{"compound": "Ba2H3NO6", "space_group": "P-62m", "system": "Na substituting for Ba, 1 in 4", "method": "HSE06", "calculated E_gap (HOMO-LUMO) [eV]": 0.000, "net μ_spin per cell [μB]": 1, "largest local spin magnetic moment μ_spin [μB]": 0.180}
{"compound": "orthorhombic PdSe2", "space_group": "Pbca", "system": "(100) surface, 6.3 Å film", "method": "PBE", "workfunction [eV]": 5.12, "measured": "PdSe2 (puckered pentagonal layered, Pbca): work function = 4.88 eV (film, 20 layers, Kelvin probe force microscopy)"}
{"compound": "hexagonal tungsten trioxide (11-20)", "space_group": "P6/mmm", "system": "12.4 Å slab", "method": "HSE06", "calculated band-gap energy [eV]": 1.86, "measured": "WO3 (hexagonal, P6/mmm): optical gap = 3.17 eV (nanostructure, hydrothermal nanosheet film grown with 20% ethanol, UV-Vis Tauc plot)"}
{"compound": "kawazulite (Bi2Te2Se)", "system": "ultrathin sheet, 1 layer thick", "method": "r²SCAN+D3(BJ)", "cleavage energy E_cl [J/m²]": 0.31}
{"compound": "Fe3Co (010)", "space_group": "Cmmm", "system": "8.1 Å slab", "method": "PBE", "electronic density of states near the Fermi level (within about 0.2 eV) [states/eV per atom]": 0.882, "spin polarisation near the Fermi level [%]": -49.01, "largest local spin magnetic moment μ_spin [μB]": 2.755}
{"compound": "CaFCl", "system": "ultrathin sheet", "method": "PBE+D3", "remark": "doubtful", "ionization potential [eV]": 6.32}
{"compound": "PdSeS", "space_group": "P21/c", "method": "PBEsol", "min. internuclear distance [Å]": 2.081}
{"compound": "CaBe2As2 (11-20)", "space_group": "P-3m1", "system": "5.7 Å slab", "method": "LDA", "surface energy per unit area [J/m²]": 0.93}
{"compound": "iron selenide", "system": "thin (10-10)-oriented layer, ~10 Å thick, outermost Se replaced by Te", "method": "PBEsol", "net spin moment [Bohr magnetons per atom]": 0.93}
{"compound": "NbAsP", "space_group": "C2/m", "method": "r²SCAN", "electronic density of states near the Fermi level (within about 0.4 eV) [states/eV per atom]": 0.134}
{"compound": "CSi7 (11-20)", "space_group": "R3m", "system": "3.7 Å slab", "method": "PBEsol", "electron affinity [eV]": 4.52}
{"compound": "Au5CuSn6", "space_group": "C2/m", "method": "PBEsol", "volume [Å3/atom]": 21.9}
{"compound": "Sc2In (10-10)", "space_group": "P63/mmc", "system": "8.6 Å slab", "method": "PBEsol", "workfunction [eV]": 3.78}
{"compound": "Mg8ZnCdO10", "space_group": "C2/m", "method": "PBEsol", "volume [Å3/atom]": 9.8}
{"compound": "lanthanum oxide", "space_group": "P6/mmm", "system": "F-for-O substitution, on 1 of 18 sublattice sites", "method": "PBE", "substitution energy E_sub [eV]": -0.44}
{"compound": "FeB-type lanthanum monosilicide (010)", "space_group": "Pnma", "system": "4.0 Å slab", "method": "WC", "ionization potential [eV]": 2.17}
{"compound": "ordered Si0.5Ge0.5 (0001)", "space_group": "R-3m", "system": "6.5 Å thick hydrogen-passivated film", "method": "SevenNet-l3i5 (machine-learned potential)", "surface formation energy with respect to the bulk and H2 molecules [J/m²]": 0.246}
{"compound": "TiNb2CN2 (110)", "space_group": "I4mm", "system": "4.4 Å slab", "method": "MACE-MPA-0 (machine-learned potential)", "surface energy per unit area [J/m²]": 1.66}
{"compound": "CdZnTe2", "space_group": "R3m", "system": "(11-20) surface, 9.0 Å film", "method": "PBEsol+D3(BJ)", "ionization potential [eV]": 5.33}
{"compound": "reidite (ZrSiO4)", "space_group": "I41/a", "system": "(001) surface, 10.5 Å film", "method": "HSE06@PBE", "electron affinity [eV]": 2.46}
{"compound": "ordered RuGe0.5Si0.5", "space_group": "P21", "method": "MACE-MPA-0 (machine-learned potential)", "bulk modulus [GPa]": 166}
{"compound": "15R-ZnS", "space_group": "R3m", "system": "(11-20) surface, 7.7 Å film", "method": "PBE", "surface energy per unit area [J/m²]": 0.39}
{"compound": "ordered Hf0.2Zr0.8N", "space_group": "C2/m", "method": "PBE", "electronic density of states near the Fermi level (within about 0.4 eV) [states/eV per atom]": 0.339}
{"compound": "MoTaO4", "space_group": "P-421m", "method": "PBE", "E_f [eV/atom]": -2.28}